Simulation summary

[LAK] L12 CrNi3 (Pm-3m), -1% uniaxial strain along [001]: calculated bandgap energy = 0.00 eV
[r2SCAN+D4] ZnAlBTe4 (I-4): calculated bandgap energy = 1.93 eV
[DFT-LDA] Mg2Cd3Te5 (R-3m, no. 166): calculated bandgap energy = 0.00 eV; vs observed: Cd0.6Mg0.4Te (alloy, F-43m): band gap 2.35 eV (film, 5 K)
[DFT-LDA] Mg2NiAg (P4/mmm): calculated bandgap energy = 0.00 eV
[DFT (r2SCAN)] SrCaAuZn (Amm2, no. 38): calculated bandgap energy = 0.00 eV
[hybrid DFT (HSE06)] Mo3S2Se2Te2 (P3m1): calculated bandgap energy = 0.00 eV
[hybrid DFT (HSE06)] Mg2Cd3S3Te2 (R3m, no. 160): calculated bandgap energy = 1.04 eV
[HISS] ZrIr2 (Cmmm, no. 65): calculated bandgap energy = 0.00 eV; vs observed: ZrIr2 (Fd-3m): band gap 0 eV (a metal, no gap)
[hybrid DFT (HSE06)] Sr2AlBiO6 (I4/m, no. 87): calculated bandgap energy = 2.49 eV
[r2SCAN+D3(BJ)] TiTe3 (Cmcm, no. 63): calculated bandgap energy = 0.00 eV
[SOGGA11] WGe2 (I4/mmm, no. 139): calculated bandgap energy = 0.00 eV
[MVS] In3AlPAs3 (R3m): calculated bandgap energy = 1.76 eV
[hybrid DFT (HSE06)] CuAl2-type Ta2Ni, +3% isotropic strain within the (001) plane: calculated bandgap energy = 0.00 eV; vs observed: unstrained Ta2Ni (C16, I4/mcm): band gap 0 eV (a metal, no gap)
[HISS] Au2InAlS2Se2 (P1): calculated bandgap energy = 2.92 eV
[hybrid DFT (HSE06)] InGa4P5 (R3m, no. 160), +1% strain applied along the [0001] axis: calculated bandgap energy = 1.97 eV
[LAK] Pb3Bi2Se6 (R-3m, no. 166): calculated bandgap energy = 1.01 eV
[hybrid DFT (HSE06)] Cu5InSb (P4/mmm, no. 123): calculated bandgap energy = 0.00 eV
[r2SCAN+D3(BJ)] Ba2LaNbO6 (C2/m, no. 12), +2% strain applied along the [010] axis: calculated bandgap energy = 3.59 eV
[hybrid DFT (HSE06)] NaCdPO4 (I-4), -3% biaxial strain in the (100) plane: calculated bandgap energy = 4.92 eV
[hybrid DFT (HSE06)] AlB2N3 (Imm2), at 8 GPa: calculated bandgap energy = 4.47 eV
[DFT-LDA] CdAl4As4Se (R3m): calculated bandgap energy = 1.46 eV
[rSCAN] IrGe (Pnma, no. 62), constrained to the IrSi lattice: calculated bandgap energy = 0.00 eV; vs observed: unstrained IrGe (B13, MnP type, Pnma): band gap 0 eV (a metal, no gap)
[HISS] gamma-Si3N4, +1.8% shear, axes [001] and [110]: calculated bandgap energy = 5.36 eV; vs observed: unstrained Si3N4 (c (cubic), Fd-3m): band gap 4.8 eV
[evGW0@PBEsol] InGaP2 (Cm): calculated bandgap energy = 1.75 eV; vs observed: Ga0.5In0.5P (alloy, F-43m): band gap 1.98 eV